LDA gives rock-salt LaN (Fm-3m) a shear modulus (Hill average) of 75.88 GPa, a Young's modulus (Hill average) of 192.1 GPa, an elastic constant C11 of 240.9 GPa, an elastic constant C12 of 84.82 GPa and an elastic constant C44 of 74.47 GPa.
MACE-MPA-0 (machine-learned potential) predicts that RuRhCo2 (R-3m) has a shear modulus (Hill average) of 128.0 GPa, a Young's modulus (Hill average) of 324.1 GPa, an elastic constant C11 of 454.2 GPa, an elastic constant C12 of 170.0 GPa, an elastic constant C13 of 115.0 GPa and an elastic constant C33 of 384.6 GPa.
GGA-PBE predicts that wurtzite mercury telluride (on the lattice of CdTe) (remark: doubtful) has a shear modulus (Hill average) of 15.30 GPa, a Young's modulus (Hill average) of 40.94 GPa, an elastic constant C33 of 69.22 GPa, an elastic constant C44 of 12.97 GPa, a transverse speed of sound in a polycrystal of 1.419 km/s and an elastic Debye temperature of 143.8 K. In experiments on unstrained HgTe (F-43m), the shear modulus is 14.7 GPa, the Young's modulus is 39.4 GPa (290 K, Hill average from single-crystal stiffnesses) and the Debye temperature is 142.8 K (from elastic constants, limit T to 0 K).
MACE-MPA-0 (machine-learned potential) predicts that Ba2Si3 (Imm2) has a shear modulus (Hill average) of 16.43 GPa, a Young's modulus (Hill average) of 42.94 GPa, a Poisson's ratio (Hill average) of 0.306, a longitudinal speed of sound in a polycrystal of 3.868 km/s, a transverse speed of sound in a polycrystal of 2.043 km/s and an elastic Debye temperature of 218.2 K.
MACE-MPA-0 (machine-learned potential) gives monoclinic BeNa2O4Si (Pc, #7) a shear modulus (Hill average) of 53.68 GPa, a Young's modulus (Hill average) of 134.1 GPa, a Poisson's ratio (Hill average) of 0.249, a longitudinal speed of sound in a polycrystal of 7.648 km/s, a transverse speed of sound in a polycrystal of 4.422 km/s and an elastic Debye temperature of 654.7 K.
SevenNet-l3i5 (machine-learned potential) predicts that orthorhombic BaO6SnSrTi (Pmm2, #25) has a shear modulus (Hill average) of 81.57 GPa, a Young's modulus (Hill average) of 203.2 GPa, a Poisson's ratio (Hill average) of 0.245, a longitudinal speed of sound in a polycrystal of 6.378 km/s, a transverse speed of sound in a polycrystal of 3.705 km/s and an elastic Debye temperature of 512.5 K.
PET-OMat-S (machine-learned potential) predicts that CuAu-ordered In0.5Ga0.5Sb has a shear modulus (Hill average) of 21.04 GPa, a Young's modulus (Hill average) of 53.44 GPa, an elastic constant C11 of 70.69 GPa, an elastic constant C12 of 16.64 GPa, an elastic constant C13 of 29.49 GPa and an elastic constant C33 of 56.28 GPa.
LDA gives rutile hafnium oxide a shear modulus (Hill average) of 105.6 GPa, a Young's modulus (Hill average) of 276.2 GPa, an elastic constant C11 of 289.9 GPa, an elastic constant C12 of 216.9 GPa and an elastic constant C13 of 168.6 GPa. As measured, HfO2 (P21/c) has a shear modulus of 109.2 GPa (powder, sonic resonance at room temperature). As measured, HfO2 (phase not stated) has a Young's modulus of 220 GPa.
GFN1-xTB (tight binding) predicts that CuAu-ordered GaP0.5As0.5 has a shear modulus (Hill average) of 33.58 GPa, a Young's modulus (Hill average) of 85.48 GPa, an elastic constant C11 of 114.1 GPa, an elastic constant C12 of 28.99 GPa, an elastic constant C13 of 45.97 GPa and an elastic constant C33 of 94.66 GPa.
GGA-PBEsol gives AlIn3PSb3 (R3m) a shear modulus (Hill average) of 23.97 GPa, a Young's modulus (Hill average) of 61.90 GPa, an elastic constant C11 of 86.16 GPa, an elastic constant C12 of 33.47 GPa and an elastic constant C13 of 28.04 GPa.
MACE-MPA-0 (machine-learned potential) gives trigonal Cu2InO4Sc (P-3m1, #164) a shear modulus (Hill average) of 36.16 GPa, a Young's modulus (Hill average) of 98.82 GPa, an elastic constant C11 of 175.5 GPa, an elastic constant C12 of 71.13 GPa, an elastic constant C13 of 85.99 GPa and an elastic constant C33 of 316.1 GPa.
PET-OMat-S (machine-learned potential) predicts that tetragonal CNZr2 (P4/mmm, #123) has a shear modulus (Hill average) of 160.2 GPa, a Young's modulus (Hill average) of 390.3 GPa, an elastic constant C11 of 436.5 GPa, an elastic constant C12 of 149.0 GPa, an elastic constant C13 of 105.9 GPa and an elastic constant C33 of 485.6 GPa.
MACE-MPA-0 (machine-learned potential) predicts that Li2SrMgAsPO8 (P3) has a shear modulus (Hill average) of 45.95 GPa, a Young's modulus (Hill average) of 117.1 GPa, an elastic constant C11 of 151.6 GPa, an elastic constant C12 of 63.93 GPa, an elastic constant C13 of 50.09 GPa and an elastic constant C33 of 148.8 GPa.
PET-MAD-S 1.6 (machine-learned potential) predicts that zinc-blende indium arsenide (F-43m, #216) has a shear modulus (Hill average) of 23.46 GPa, a Young's modulus (Hill average) of 61.63 GPa and an energy relative to the wurtzite structure of -4.02 meV/atom. Experimentally, InAs (F-43m) has a shear modulus of 28 GPa and a Young's modulus of 74 GPa.
GGA-PBEsol gives monoclinic GeO8Si2Sn (Pm, #6) a shear modulus (Hill average) of 142.2 GPa and a Young's modulus (Hill average) of 357.7 GPa.
GGA-PBE predicts that WZ indium phosphide has a shear modulus (Hill average) of 30.94 GPa, a Young's modulus (Hill average) of 79.07 GPa, an elastic constant C11 of 104.3 GPa, an elastic constant C12 of 42.15 GPa and an elastic constant C13 of 30.48 GPa. As measured, InP (zincblende, F-43m) has a shear modulus of 36.5 GPa (isotropic polycrystal average) and a Young's modulus of 92 GPa (single crystal, 300 K, any direction within (111) plane, derived from measured elastic constants, ultrasound velocity).
r²SCAN gives Pd3Ru (Pm-3m) a shear modulus (Hill average) of 88.67 GPa, a Young's modulus (Hill average) of 234.6 GPa, an elastic constant C11 of 295.4 GPa, an elastic constant C12 of 184.0 GPa, an elastic constant C44 of 121.1 GPa and a Poisson's ratio (Hill average) of 0.323.
SevenNet-0 (machine-learned potential) gives tetragonal Sc2Se2Te (I-4m2, #119) (remark: doubtful: the cell is unstable against strain in DFT) a shear modulus (Hill average) of 14.52 GPa, a Young's modulus (Hill average) of 39.89 GPa, an elastic constant C11 of 76.43 GPa, an elastic constant C12 of 32.82 GPa, an elastic constant C13 of 41.81 GPa and an elastic constant C33 of 90.86 GPa.
MACE-MPA-0+D3(BJ) (machine-learned potential) predicts that orthorhombic O6Sc2SrTi (Imm2, #44) has a shear modulus (Hill average) of 44.17 GPa, a Young's modulus (Hill average) of 117.8 GPa, a Poisson's ratio (Hill average) of 0.333, a longitudinal speed of sound in a polycrystal of 6.424 km/s, a transverse speed of sound in a polycrystal of 3.212 km/s and an elastic Debye temperature of 462.7 K.
MACE-MPA-0 (machine-learned potential) gives trigonal C4Si3Ti (P3m1, #156) a shear modulus (Hill average) of 102.6 GPa, a Young's modulus (Hill average) of 261.0 GPa, an elastic constant C11 of 360.1 GPa, an elastic constant C12 of 132.3 GPa, an elastic constant C13 of 97.18 GPa and an elastic constant C33 of 345.4 GPa.
EAM (force field) gives tetragonal Ag5Pd3 (I4/mmm, #139) a shear modulus (Hill average) of 38.63 GPa, a Young's modulus (Hill average) of 105.5 GPa, an elastic constant C11 of 201.3 GPa, an elastic constant C12 of 80.57 GPa, an elastic constant C13 of 115.1 GPa and an elastic constant C33 of 154.0 GPa.
MACE-MPA-0 (machine-learned potential) predicts that cubic perovskite barium titanate (at 4 GPa) has a shear modulus (Hill average) of 113.2 GPa, a Young's modulus (Hill average) of 283.5 GPa, an elastic constant C11 of 317.0 GPa, an elastic constant C12 of 126.9 GPa, an elastic constant C44 of 127.3 GPa and a Poisson's ratio (Hill average) of 0.252. In experiments on BaTiO3 (P4mm) at ambient pressure, the shear modulus is 37 GPa (298 K) and the Poisson's ratio is 0.325 (298 K). In experiments on BaTiO3 (cubic, Pm-3m) at ambient pressure, the Young's modulus is 120 GPa (ceramic, above Tc), the C11 is 214 GPa, the C12 is 140 GPa and the C44 is 119 GPa.
PET-OMAD-S (machine-learned potential) gives tetragonal Ba2InO6V (P4/mmm, #123) a shear modulus (Hill average) of 78.24 GPa, a Young's modulus (Hill average) of 197.7 GPa, an elastic constant C11 of 253.8 GPa, an elastic constant C12 of 99.24 GPa, an elastic constant C13 of 81.05 GPa and an elastic constant C33 of 226.0 GPa.
optB88-vdW gives wurtzite Si0.5Ge0.5 (P63mc, #186) a shear modulus (Hill average) of 55.60 GPa and a Young's modulus (Hill average) of 132.3 GPa.
MACE-MPA-0 (machine-learned potential) gives hexagonal Ag3Au3Sn2 (P-6m2, #187) a shear modulus (Hill average) of 11.81 GPa, a Young's modulus (Hill average) of 33.67 GPa, an elastic constant C11 of 85.90 GPa, an elastic constant C12 of 67.18 GPa, an elastic constant C13 of 67.76 GPa and an elastic constant C33 of 95.64 GPa.
GGA-PBE predicts that In4As3N (P-43m) (remark: doubtful: differences from other cells or methods may come from unequal k-meshes, smearings or other settings) has a shear modulus (Hill average) of 24.98 GPa, a Young's modulus (Hill average) of 65.66 GPa, an elastic constant C11 of 83.17 GPa, an elastic constant C12 of 46.86 GPa and an elastic constant C44 of 30.92 GPa.
PET-MAD-S 1.6 (machine-learned potential) predicts that VZn2Al (P4/mmm) has a shear modulus (Hill average) of 76.21 GPa, a Young's modulus (Hill average) of 188.6 GPa, an elastic constant C11 of 190.9 GPa, an elastic constant C12 of 89.58 GPa, an elastic constant C13 of 77.50 GPa and an elastic constant C33 of 204.8 GPa.
PET-OMAD-S (machine-learned potential) gives rhombohedral ordered In0.2Al0.8Sb (R3m, #160) a shear modulus (Hill average) of 27.02 GPa, a Young's modulus (Hill average) of 68.57 GPa, an elastic constant C11 of 91.05 GPa, an elastic constant C12 of 31.18 GPa, an elastic constant C13 of 25.94 GPa and an elastic constant C33 of 96.67 GPa.
GGA-PBEsol gives LiScO2 (R-3m) a shear modulus (Hill average) of 70.00 GPa, a Young's modulus (Hill average) of 174.7 GPa, a highest zone-centre vibration of the computed cell of 568.8 cm⁻¹, a Poisson's ratio (Hill average) of 0.248, a longitudinal speed of sound in a polycrystal of 7.752 km/s and a transverse speed of sound in a polycrystal of 4.490 km/s.
GGA-PBEsol gives wurtzite AlSb (P63mc) a shear modulus (Hill average) of 28.00 GPa, a Young's modulus (Hill average) of 71.60 GPa and an energy relative to the I-4m2 structure of -159.3 meV/atom. In experiments on AlSb (F-43m), the shear modulus is 33 GPa (polycrystal, 298 K) and the Young's modulus is 83 GPa (polycrystal, 298 K).
MACE-MPA-0 (machine-learned potential) gives monoclinic GeRu5Si2 (P2/m, #10) a shear modulus (Hill average) of 102.5 GPa, a Young's modulus (Hill average) of 273.6 GPa, a Poisson's ratio (Hill average) of 0.335, a longitudinal speed of sound in a polycrystal of 6.489 km/s, a transverse speed of sound in a polycrystal of 3.236 km/s and an elastic Debye temperature of 454.6 K.
MACE-MPA-0 (machine-learned potential) predicts that Ga7AlN2As6 (R3m) has a shear modulus (Hill average) of 26.02 GPa, a Young's modulus (Hill average) of 69.65 GPa, an elastic constant C11 of 97.31 GPa, an elastic constant C12 of 60.77 GPa, an elastic constant C13 of 46.06 GPa and an elastic constant C33 of 150.1 GPa.